Formula  Space group  Case  Method  Remark  Result  experiment
monoclinic TaNbO5  Pm  -  GGA-PBEsol  doubtful  m_h* (harmonic average over directions) 2.190 m_0  -
delta-Pd2Al3  P-3m1  (11-20) in-plane biaxial strain of +3%  GGA-PBEsol  doubtful  strain energy 20.46 meV atom⁻¹  -
MgCr2Te4  Fd-3m  at 5 GPa  GGA-PBE  -  atomic volume 26 Å³ per atom  -
rhombohedral Cd5STe4  R3m  -  GGA-PBEsol  -  formation energy per atom -0.4 eV per atom  -
tetragonal Zr2HF  P-4m2  -  GGA-PBE  -  average DOS within approximately ±0.2 eV of the Fermi level 0.497 states/eV per atom; ⟨v_F⟩ 3.308 10⁵ m/s  -
trigonal RuPdNiSi6  P3m1  -  PET-OMat-S (machine-learned potential)  -  stiffness matrix element C44 32.82 GPa  -
orthorhombic GeSi3  Pmn21  (001) in-plane biaxial strain of -0.75%  GFN1-xTB (tight binding)  without LO-TO splitting  ω_max(Γ) 446 cm^-1  Si0.75Ge0.25 (diamond-type random alloy, Fd-3m): highest zone-centre phonon 502 cm⁻¹ (film, 300 K, Raman scattering)
tetragonal tin disulfide  I-42d  -  revPBE  -  electron effective mass m* 0.31 m_0  -
PtNi3Si4  Pmc21  -  SevenNet-l3i5 (machine-learned potential)  -  atomic volume 13 Å³ per atom  -
InBr  Cmcm  -  DFT-LDA  -  calculated band gap 0.4 eV  band gap 2.13 eV (an indirect exciton gap, at 2 K, by wavelength-modulated absorption, on a single crystal)
cubic LiAuCuGa  F-43m  -  GGA-PBEsol  -  formation energy per atom -0.3 eV per atom  -
Mn4Se3Te  -  sheet, -0.75% uniaxial strain along a shortest lattice vector  GGA-PBEsol  -  transverse in-plane strain ε_trans 0.653 %  -